delta-TiN, uniaxial [001] strain of +3.6%; PBEsol; resistivity from phonons at 300 K (in the basal plane): 14.96 μΩ cm; resistivity from phonons at 300 K (along c): 26.41 μΩ cm; electron-phonon coupling constant λ: 0.812; electrons' mean free path at 300 K: 3.622 nm [experiment: unstrained TiN (fcc, Fm-3m): resistivity 21.7 μΩ cm (293 K)]
ZrTa2C3 (P-3m1); PBEsol; resistivity from phonons at 300 K (in the basal plane): 17.61 μΩ cm; resistivity from phonons at 300 K (along c): 16.26 μΩ cm; electron-phonon coupling constant λ: 0.582; electrons' mean free path at 300 K: 6.063 nm
Ti2Li (I4/mmm); PBEsol; resistivity from phonons at 300 K (in the basal plane): 27.51 μΩ cm; resistivity from phonons at 300 K (along c): 26.86 μΩ cm; electron-phonon coupling constant λ: 0.313; electrons' mean free path at 300 K: 6.513 nm
Nb2AsC MAX phase; PBEsol; resistivity from phonons at 300 K (in the basal plane): 19.41 μΩ cm; resistivity from phonons at 300 K (along c): 14.74 μΩ cm; electron-phonon coupling constant λ: 0.431; electrons' mean free path at 300 K: 7.447 nm [experiment: resistivity 130 μΩ cm (211 MAX phase, 300 K)]
anti-NiAs-type NbN, ε_biax = +1% in the (0001) plane; r2SCAN; resistivity from phonons at 300 K (in the basal plane): 20.02 μΩ cm; resistivity from phonons at 300 K (along c): 15.91 μΩ cm; electron-phonon coupling constant λ: 0.197; electrons' mean free path at 300 K: 14.37 nm [experiment: unstrained NbN (phase not stated): resistivity 78 μΩ cm, resistivity 58 μΩ cm, electron–phonon coupling constant 0.95 (femtosecond pump-probe reflectivity)]
kotulskite (PdTe); PBEsol; resistivity from phonons at 300 K (in the basal plane): 25.24 μΩ cm; resistivity from phonons at 300 K (along c): 16.85 μΩ cm; electron-phonon coupling constant λ: 0.641; electrons' mean free path at 300 K: 5.593 nm [experiment: resistivity 61.7 μΩ cm (NiAs-type hexagonal, single crystal, 300 K, four-probe resistivity), electron–phonon coupling constant 0.7 (polycrystal, by McMillan's formula, McMillan formula from Tc and a Debye temperature of 200 K)]
NbSiAs (P4/nmm); PBEsol (remark: doubtful); resistivity from phonons at 300 K (in the basal plane): 36.08 μΩ cm; resistivity from phonons at 300 K (along c): 49.89 μΩ cm; electron-phonon coupling constant λ: 0.163; electrons' mean free path at 300 K: 14.43 nm [experiment: resistivity 410 μΩ cm (300 K)]
Ti (Fm-3m), ε_biax = +0.8% in the (111) plane; r2SCAN; resistivity from phonons at 300 K (in the basal plane): 41.48 μΩ cm; resistivity from phonons at 300 K (along c): 41.61 μΩ cm; electron-phonon coupling constant λ: 1.163; electrons' mean free path at 300 K: 1.662 nm [experiment: unstrained Ti (hcp, P63/mmc): electron–phonon coupling constant 0.38; unstrained Ti (hexagonal, P63/mmc): resistivity 48 μΩ cm (single crystal, along c, 298 K); unstrained Ti (α, hexagonal close-packed, P63/mmc): resistivity 45.35 μΩ cm (single crystal, in the basal plane, 298 K)]